Computed values

| Formula | Space group | Functional | Volume per atom [Å^3/atom] | experimental value |
|---|---|---|---|---|
| Li2La3In4 | #12 | r2SCAN | 27.4 | - |
| NH4CoBr3 | #2 | r2SCAN+U+rVV10 | 16.1 | - |
| SrZn3 | Cmcm | r2SCAN | 21.7 | - |
| Y2RhGa6 | #164 | r2SCAN | 18.2 | - |
| Cr4AuGaC2 | #187 | r2SCAN | 12.2 | - |
| Ca2LaNi3Pt6 | #166 | r2SCAN | 17.3 | - |
| Zn2B2O5 | #2 | r2SCAN | 9.6 | - |
| C13H15NO3 | #9 | r2SCAN+rVV10 | 8.8 | - |
| In8Ga5Sn | I-4 | r2SCAN | 24.3 | - |
| NaNiScF6 | #163 | r2SCAN+U | 13.1 | - |
| La4MgPd15 | #123 | r2SCAN | 17.9 | - |
| Ag3TcCl7 | #8 | r2SCAN+rVV10 | 23.1 | - |
| Tl4UO2(PO4)2 | #137 | r2SCAN | 17.5 | - |
| TlPuVO6 | #5 | r2SCAN | 18.3 | - |
| SrMgPd2Al | I-4m2 | r2SCAN | 21.0 | - |
| La2Pt2Te | #139 | r2SCAN+rVV10 | 26.3 | - |
| Y5Ru2Sb | #140 | r2SCAN | 25.2 | - |
| K2Cu2(SO4)3 | #19 | r2SCAN+U | 14.2 | volume 14.09 Å³/atom (293 K, diffraction) |
| Y2Ru2Al | #71 | r2SCAN | 20.0 | - |
| Rb5RuO4F2 | #38 | r2SCAN | 22.2 | - |
| NaY2US6 | #146 | r2SCAN+rVV10 | 25.1 | - |
| TaNi2Au | #119 | r2SCAN | 13.7 | - |
| beta-LiAl | #227 | r2SCAN | 15.9 | - |
| TmTe2 | P4/nmm | r2SCAN+rVV10 | 28.0 | - |